DFT results

According to GFN1-xTB (tight binding), hexagonal-diamond Ge ((10-10)-plane biaxial strain: +3.6%) has a lowest optical phonon at the zone centre (negative if imaginary) of 53.76 cm⁻¹. At the PBEsol level, K3NbO8 (I-42m, tetragonal) ((100)-plane biaxial strain: +2.4%) shows an energy relative to the unstrained cell of 2.895 meV/atom and a mean in-plane stress, positive in tension of 1.430 GPa. According to r2SCAN, TiSiO4 (P-3m1, trigonal) (lattice fixed to that of HfSiO4) has a theoretical smallest direct gap of 2.991 eV. At the PBEsol level, a nanosheet of WTe2 shows a mean distance to the nearest neighbour of 2.708 Å, a height between the outermost atoms of 3.622 Å, a lattice constant a of 3.488 Å and a mean distance from the W site to its 6 nearest neighbours of 2.708 Å. At the PBEsol+D3 level, cubic Si3N4 (remark: doubtful: it includes the strain energy of another functional's geometry) shows an energy of formation of -1.4 eV/atom. Experimentally, Si3N4 (Fd-3m) has a formation enthalpy of -776 kJ/mol, or -1.149 eV/atom (powder, oxide melt drop solution calorimetry). At the PBEsol level, InGa2Sb3 (Cm, monoclinic) (ordered Cm structure with 44% unlike-atom pairs) shows a lattice constant a of 22.95 Å, a lattice constant b of 4.423 Å, a lattice constant c of 7.662 Å, a density of 5.609 g/cm³, a mean distance to the nearest neighbour of 2.673 Å and a β of the conventional cell of 109.4 °. At the HSE06@PBE level, a nanosheet of Sb2Te3 (+4% in-plane uniaxial strain perpendicular to the shortest lattice vector, other dimensions fixed) shows an ionization energy of 5.0 eV. At the PBE level, Ce4AuPdCu2 (Pmmm, orthorhombic) shows a density of states within about 0.2 eV of the Fermi level of 2.339 states/eV per atom. At the PBEsol level, a nanosheet of SnO (uniaxial Δa/a0 = -1.5%, with a the shortest lattice vector) shows a mean electron mass of 0.94 m_e. At the r2SCAN level, GaAl3N4 (Pm) (+2% biaxial strain in the (010) plane, other dimensions held) shows a hole mass (harmonic mean over directions) of 0.701 m_e, an energy relative to the unstrained cell of 12.81 meV/atom and a mean in-plane stress, positive in tension of 9.287 GPa. According to PBE+D3(BJ), In8TeS3Se4 (P3m1) (-1% uniaxial strain along [1-100]) has an energy relative to the unstrained cell of 0.514 meV/atom and a uniaxial stress, positive in tension of -0.552 GPa. At the r2SCAN level, Pb2ZrHfO6 (Amm2) (remark: doubtful: it includes the strain energy of another functional's geometry) shows an energy of formation of -2.8 eV/atom. At the vdW-DF level, Al2NP (P3m1, trigonal) shows a bulk modulus of 101 GPa. According to GLLB-SC, GeSi2O6 (C222, orthorhombic) has a theoretical smallest direct gap of 7.771 eV. According to SCAN, MnFeAuAl (F-43m, cubic) (lattice fixed to that of MnFeNiAl) has a net moment of 1.2 μB/atom. According to PBE, Mn3FeSi4 (R3, rhombohedral) (under uniaxial strain of -1% in the [0001] direction) has a density of states within about 0.2 eV of the Fermi level of 0.704 states/eV per atom, a spin polarisation near the Fermi level of -52.31 %, a largest spin moment on one atom of 0.901 μB, an energy relative to the unstrained cell of 1.264 meV/atom and a uniaxial stress, positive in tension of -3.511 GPa. According to LDA, orthorhombic tridymite (SiO2) (C222_1, orthorhombic) (under uniaxial strain of -1.2% in the [100] direction) has a volume of 13 Å³/atom. When unstrained SiO2 (C2221) is measured, the volume is 15.08 Å³/atom (diffraction). According to PBE, Tb2BiO2 (I4/mmm) has a lattice constant a of 3.924 Å, a lattice constant c of 13.65 Å, a density of 8.831 g/cm³, a mean distance to the nearest neighbour of 2.526 Å, a shortest distance from O to its first shell of neighbours of 2.257 Å and a longest distance from O to its first shell of neighbours of 2.257 Å. Experiment gives Tb2BiO2 (I4/mmm) a = 3.896 Å (powder). At the HSE06 level, Na6SnWO8 (P2) shows a theoretical smallest direct gap of 4.165 eV. According to PBEsol, InGa2N3 (Cm, monoclinic) ((001)-plane biaxial strain: +3%) has a volume of 13 Å³/atom. At the MACE-MPA-0 (machine-learned potential) level, AsNbO4 (Pnna, orthorhombic) shows a volume of 14 Å³/atom. At the MACE-MPA-0 (machine-learned potential) level, Ti2MoRu (P4/mmm, tetragonal) shows an energy of formation of -0.4 eV/atom. According to PBEsol, ZrGe3O8 (C222, orthorhombic) has a density of 5.281 g/cm³, a mean distance to the nearest neighbour of 1.911 Å, a lattice constant a of 5.345 Å, a lattice constant b of 9.593 Å, a lattice constant c of 5.361 Å and a mean distance from the Ge site to its 6 nearest neighbours of 1.917 Å. According to PET-OMAD-S (machine-learned potential), monoclinic HfO2 (P21/c) (+3% uniaxial strain along [010], other dimensions held) has an energy relative to the unstrained cell of 12.50 meV/atom and a uniaxial stress, positive in tension of 11.45 GPa.